{"compound": "CsLaS₂", "space_group": "P6₃/mmc", "method": "GGA-PBEsol", "bulk elastic modulus [GPa]": 40}
{"compound": "InAlMo₂O₈", "space_group": "P3̄m1", "method": "r²SCAN", "remark": "without LO-TO splitting", "top zone-centre optical mode [cm-1]": 1010}
{"compound": "MgPb₃S₃Se", "space_group": "R3m", "method": "BEEF-vdW", "formation energy from the elements [eV atom⁻¹]": -0.78}
{"compound": "MgAl2O4", "space_group": "Cmcm", "system": "+1% uniaxial strain along [001], other dimensions held", "method": "GW (G0W0@r²SCAN)", "calculated direct gap Eg,dir [eV]": 8.149}
{"compound": "Mg₃HgO₄", "space_group": "Imm2", "method": "GGA-PBEsol", "hole effective mass (harmonic mean over directions) [m₀]": 1.997}
{"compound": "Ba₂ZrPtO₆", "space_group": "Fm3̄m", "method": "r²SCAN", "remark": "without LO-TO splitting", "top zone-centre optical mode [cm-1]": 782}
{"compound": "Hg₂Mg₂Se₃Te", "space_group": "P4̄m2", "method": "GGA-PBEsol", "lowest optical phonon frequency at Γ (imaginary shown as negative) [cm-1]": 17.02}
{"compound": "GaAl₄P₅", "space_group": "I4̄", "system": "+1.6% biaxial strain in the (001) plane, other dimensions held", "method": "r²SCAN", "total energy per atom referenced to zero strain [meV atom⁻¹]": 6.416, "direction-averaged in-plane stress σip (positive for tension) [GPa]": 3.097}
{"compound": "Ti2MnIn", "space_group": "Cmmm", "method": "MACE-MPA-0 (machine-learned potential)", "remark": "doubtful: it relaxed to a cell whose proportions differ from the given one's by over 8%", "V/N [A^3/atom]": 16.1}
{"compound": "Ta₂TiVN₄", "space_group": "P4mm", "method": "r²SCAN", "formation energy from the elements [eV atom⁻¹]": -1.28}
{"compound": "AuSn₂", "space_group": "Pnnm", "method": "rev-vdW-DF2", "V/N [A^3/atom]": 25.7, "experiment": "AuSn2 (Pbca): volume = 23.88 Å³/atom (diffraction)"}
{"compound": "CsKSb₂SSe₃", "space_group": "P1", "method": "PET-OMAD-S (machine-learned potential)", "bulk elastic modulus [GPa]": 12}
{"compound": "Sr₄LaZn", "space_group": "P4/mmm", "method": "r²SCAN+SOC", "electronic DOS in a window of about ±0.4 eV centered on the Fermi energy [states/eV per atom]": 1.295}
{"compound": "Ta₂PdAuAl₂", "space_group": "C2/m", "method": "GGA-PBEsol", "V/N [A^3/atom]": 15.6}
{"compound": "InAl4N2P3", "space_group": "R3m", "system": "+1% biaxial strain in the (10-10) plane", "method": "GGA-PBEsol", "calculated bandgap energy [eV]": 0.00}
{"compound": "Sc₄P₃Se", "space_group": "Pm3̄m", "method": "r²SCAN+SOC", "formation energy from the elements [eV atom⁻¹]": -1.79}